DFT results

compound	symmetry	case	experimental value	theory	remark	result
NbSb	#198	-	-	optPBE-vdW	-	density of states within about 0.2 eV of the Fermi energy 0.853 states/eV per atom
2H delafossite CuAlO2	-	-1.5% uniaxial deformation along [1-100]	unstrained CuAlO2 (P63/mmc): volume = 9.99 Å³/atom (diffraction)	rigid-ion Morse (force field)	-	volume per atom 9.8 Å³/atom
rhombohedral Ni3C	-	+2% (10-10) biaxial strain	-	HSE06	without LO-TO splitting	highest-frequency Γ mode without LO–TO splitting 691 cm^-1
Ti2Mo2C3N	#65	-	-	PET-MAD-S 1.6 (machine-learned potential)	-	bulk elastic modulus 269 GPa